DFT results

LiLu2Te3 (Immm, #71) was studied in r2SCAN+rVV10, where its calculated energy gap equals 0.00 eV.
CoRuAl2 (Fm-3m) was studied in anisotropic Eliashberg theory in PBEsol, where its T_c obtained by solving the anisotropic Eliashberg equations equals 0.0 K.
P2TaTiZr2 (Immm, #71) was studied in PBEsol, where its ω_ln equals 21.5 meV, its electron–phonon coupling constant times mean square phonon energy equals 233 meV² and its superconducting thermodynamic critical field B_c at T = 0 K equals 0 mT.
Within r2SCAN+rVV10, AgTe2Y (P3m1, #156) is found to have a lowest Γ-point optical vibrational wavenumber of 57 1/cm and a max. Gamma-point phonon frequency (incl. LO/TO splitting) of 195 1/cm.
Within r²SCAN, BSi2Ti6 (P-62m, #189) is found to have a density of 4.48 g cm⁻³, a signed distance to the hull of all other phases (positive above) of -20 meV/atom, a cohesive energy of the solid of 5.54 eV atom⁻¹ and a DOS(E_F) of 0.52 per eV per atom.
Within r²SCAN, As4Sn3Y (P4/mmm, #123) is found to have a magnetic moment of 0.00 Bohr magnetons per atom.
Ge2Pd2Sr (I4/mmm, #139) was studied in linear response in PBEsol, where its electron-phonon coupling constant equals 0.71.
Within PBEsol, H5Li2Ni (P4/mmm, #123) is found to have a magnetic moment of 0.00 Bohr magnetons per atom.
Experiment gives Ag3AuSe2 (I4132) a formation enthalpy of -77.17 kJ/mol, or -0.1333 eV/atom (powder, 298.15 K, EMF of solid-state galvanic cells). Ag3AuSe2 (Cmme) was studied in HSE06, where its formation energy per atom equals -0.17 eV atom⁻¹.
Within PBEsol, B2BeC2 (P6_3/mmc, #194) is found to have a full-QHA α_V/3 at 300 K (PBEsol) of 3.6 10⁻⁶/K and a proportion of the expansion from γ > 0 modes offset by γ < 0 modes at 300 K in PBEsol of 2 %.
AsCa3Sb (R-3, #148) was studied in r2SCAN+rVV10 with independent particles and r2SCAN+rVV10's gap, where absorption reaches 1 per μm (remark: by direct transitions alone, 0.14 eV above the indirect gap), where its threshold energy hν for an absorption coefficient of 1 per micron equals 1.84 eV.
BaCuSbSe3 (Cc, #9) was studied in r2SCAN with spin-orbit coupling, where its valley splitting Δ_v of the valence band edge at the r²SCAN level equals 10 meV.
Within HSE06, Ba2HfN4Ti (P4mm, #99) is found to have a magnetic moment of 0.00 Bohr magnetons per atom.
Within r²SCAN, AlRu2Si (Fm-3m, #225) is found to have a calculated energy gap of 0.00 eV.
Within r²SCAN, Li2MgCl4 (R-3) is found to have a density of 1.64 g cm⁻³, a signed distance to the hull of all other phases (positive above) of 51 meV/atom and a cohesive energy of the solid of 3.50 eV atom⁻¹.
Within r²SCAN, MgNb2O4 (Cm, #8) is found to have a magnetic moment of 0.00 Bohr magnetons per atom.